Ta5Sr3O15 [P4/mmm, No. 123], compare: mixture by LDA → DFT-LDA atomic volume 13.22 Å^3/atom, formation energy in the local density approximation -3.341 eV/atom
palmierite-type Nb2Ba3O8, compare: mixture by LDA → DFT-LDA atomic volume 16.37 Å^3/atom, formation energy in the local density approximation -3.189 eV/atom [lab value: volume = 17.29 Å³/atom (diffraction)]
ScCuGe [P-62m], compare: elements by LDA → DFT-LDA atomic volume 15.18 Å^3/atom, formation energy in the local density approximation -0.737 eV/atom
sodium trisilicate [C2/c, No. 15], compare: mixture by LDA → DFT-LDA atomic volume 9.81 Å^3/atom, formation energy in the local density approximation -2.870 eV/atom